DFT results

According to DFT (PBEsol), AlAgGeO₄ (I-4) (biaxially strained by +1.2% in the (001) plane) has a hole mass (harmonic mean over directions) of 4.314 m_e, an energy relative to the unstrained cell of 0.885 meV/atom and a mean in-plane stress, positive in tension of 0.928 GPa.

According to HSE06 hybrid DFT, Cs2Cu2Cd2Se3S (Cm) (+1.5% uniaxial strain along [100]) has a longest distance from Cd to its first shell of neighbours of 2.705 Å and a mean transverse strain of -0.410 %.

According to r2SCAN meta-GGA, In₂PtGeO₆ (R3) (+3.6% axial strain along [0001] at fixed cross-section) has a mean distance to the nearest neighbour of 2.022 Å, a shortest distance from Ge to its first shell of neighbours of 1.922 Å and a longest distance from Ge to its first shell of neighbours of 2.003 Å.

At the evGW0@r2SCAN level, cesium lithium zirconium fluoride (CsLiZrF₆) (P312) shows a theoretical band gap of 11.1 eV.

According to DFT-LDA, titanium orthosilicate (Cmmm) has a hole mass (harmonic mean over directions) of 1.772 m_e.

At the r2SCAN meta-GGA level, nickel silver sulfide (Ni₂AgS₄) (P2/m) shows a density of states within about 0.4 eV of the Fermi level of 0.340 states/eV per atom.

According to DFT-LDA, iron tantalum niobium oxide (FeTaNbO₆) (Cm) (magnetic configuration: parallel) has a net magnetic moment of 0.4 μB per atom.

At the EAM (force field) level, the Fe-Pd compound FePd₈ (I4/mmm) (remark: without LO-TO splitting) shows a highest zone-center phonon frequency of 202 cm⁻¹.

In experiments on unstrained CaFeOS (polar hexagonal layered, CaZnOS type, P63mc), the band gap is 1.43 eV (powder, diffuse reflectance UV-visible spectroscopy). According to HSE06 hybrid DFT, CaFeOS (P21) (on the lattice of CaFeOSe) has a theoretical band gap of 2.9 eV.

At the revTPSS level, zirconium cobalt silicide (Zr₂CoSi₃) (P6₃/mmc) (remark: doubtful: it includes the strain energy of another functional's geometry) shows a formation energy of -0.9 eV per atom.

According to PET-MAD-S 1.6 (machine-learned potential), Sn₂Pb₃SeTe₄ (Imm2) (remark: without LO-TO splitting) has a highest zone-center phonon frequency of 119 cm⁻¹.

According to vdW-DF2, C₂H₆Hg (P2₁/c) has a mean electron effective mass of 0.90 electron masses.

At the r2SCAN meta-GGA level, strontium vanadium oxide (SrV₂O₅) (Pmmn) shows a bulk modulus of 71 GPa.

At the HSE06 hybrid DFT level, a sheet of SnInScTe4 (remark: doubtful) shows an ionization potential of 4.9 eV.

According to PET-OMAD-S (machine-learned potential), Cs₂GeCl₅Br (I4mm) has a bulk modulus of 12 GPa.

According to SevenNet-l3i5 (machine-learned potential), niobium selenide (Nb₅Se₄) (I4/m) has a bulk modulus of 92 GPa.

According to r2SCAN meta-GGA, barium copper manganese selenide (BaCuMnSe₃) (P2₁/m) has a density of states within about 0.4 eV of the Fermi level of 0.352 states/eV per atom, a spin polarisation near the Fermi level of 87.08 % and a largest spin moment on one atom of 3.859 μB.

At the B3PW91 level, AgNaIn2Te4 (Amm2) shows a theoretical band gap of 1.3 eV.

According to r2SCAN meta-GGA, yttrium cobalt osmium germanide (YCoOsGe₂) (I-4m2) has a density of states within about 0.2 eV of the Fermi level of 0.410 states/eV per atom.

According to HSE06 hybrid DFT, the Au-Ni-Bi compound Au₆NiBi (P4/mmm) has a density of states within about 0.2 eV of the Fermi level of 0.277 states/eV per atom, a shear modulus (Hill average) of 14.64 GPa, a Young's modulus (Hill average) of 42.25 GPa, an elastic constant C11 of 137.9 GPa, an elastic constant C12 of 115.1 GPa and an elastic constant C13 of 115.5 GPa.

At the MS-PBEl level, PtC₂O₄ (P2₁/c) (remark: doubtful) shows a mean electron effective mass of 1.99 electron masses.

At the rVV10 level, GeI4 (I-42m) (at 6 GPa) shows a theoretical band gap of 0.0 eV.

According to rVV10, C₃₂H₃₀O₈S₂ (P-1) (remark: doubtful: the k-points may have missed a band edge, or a crossing of bands) has a mean electron effective mass of 4.13 electron masses.

At the r2SCAN-L level, the Mn-Cu-Ga compound MnCu₂Ga (Fm-3m) (initial space group I4/mmm) shows a formation energy of -0.1 eV per atom.